Within MS-PBEl, an In dopant on an Al site in Al$_3$CoSc$_3$Sn$_2$ [P31m] (1 in 9) is found to have a density of electronic states g(E) within roughly 0.4 eV on either side of the Fermi level of 0.428 states/eV per atom.

The (101) surface plane of Br$_6$Rb$_2$Te [I4/m] (12.4 Å film) was studied in HSEsol, where its electron affinity χ equals 3.70 eV.

Within SevenNet-0 (machine-learned potential), BaInPt$_2$ [R$\bar{3}$m] is found to have a bulk modulus K of 70 GPa.

Within r2SCAN meta-GGA, a neutral vacant Ta site (site 2 of 7) in Ta$_{13}$W$_3$ [Amm2] (32-atom cell) is found to have a max. displacement of host atoms of 0.165 angstrom.

Within r2SCAN meta-GGA, the (100) face of SrRhPdP2 [I-4m2, No. 119] (8.3 Å thin film) is found to have an E$_{surf}$ of 0.88 J/m2.

Within r2SCAN meta-GGA, Al$_2$Ge$_2$O$_7$ [C2/c] is found to have a formation enthalpy of -2.52 eV per atom.

A freestanding sheet of ClHgTe [P$\bar{1}$] (4 layers) was studied in r2SCAN+D3(BJ), where its orientationally averaged effective hole mass (harmonic average) equals 0.253 m_0.

A neutral vacant Al site (site 2 of 4) in Al$_9$TaTi$_2$ [Fmmm] (36-atom cell) was studied in OFR2, where its density of electronic states g(E) within roughly 0.4 eV on either side of the Fermi level equals 0.449 states/eV per atom.

CGa$_2$V$_6$ [I4/mmm] was studied in GGA-PBEsol (remark: doubtful: the average over energy may be far from the value at the Fermi level itself, and can even change the other way), where its density of electronic states g(E) within roughly 0.4 eV on either side of the Fermi level equals 0.769 states/eV per atom.

Within r2SCAN meta-GGA, Li substituting for Mg in MgRhZn [I4mm] (1 in 9) is found to have a cell parameter a of 3.140 angstrom, a c of 8.958 angstrom, an average nearest-neighbor distance at the 14-coordinate dopant site of 2.865 angstrom and a relative change in volume per atom of -1.194 %.

Within DFT-LDA, the (100) face of K2NaScF6 [I4/m, No. 87] (8.9 Å thin film) (remark: doubtful: it includes the strain energy of another functional's geometry) is found to have an E$_{surf}$ of 0.72 J/m2.

A neutral I vacancy in TlIO3 [R3m] (45-atom cell) was studied in HSE06 hybrid DFT, where its computed energy gap between occupied and unoccupied states equals 2.103 eV, its total spin moment m$_s$ of the cell equals 1 μB and its largest atomic spin magnetic moment equals 0.354 μB.

Ta2Ru5Co [P4/mmm] was studied in r2SCAN meta-GGA, where its density of electronic states g(E) within roughly 0.4 eV on either side of the Fermi level equals 1.069 states/eV per atom.

Se substituting for Cl in LiBaInCl6 [P312] (16.7% Se) was studied in AM05, where its total spin moment m$_s$ of the cell equals 1 μB and its largest atomic spin magnetic moment equals 0.489 μB.

Within r2SCAN meta-GGA, the (111) surface plane of L12 Al$_3$U (12.2 Å film) (remark: not the ground state) is found to have a computed bandgap of 0.00 eV. In experiments on bulk Al3U (Pm-3m), the band gap is 0 eV (a metal, no gap).

Within vdW-DF3-opt2, the neutral H interstitial in Nb$_3$Pt$_2$Ti$_4$ [P$\bar{3}$m1] (36-atom cell) is found to have a density of electronic states g(E) within roughly 0.4 eV on either side of the Fermi level of 0.720 states/eV per atom.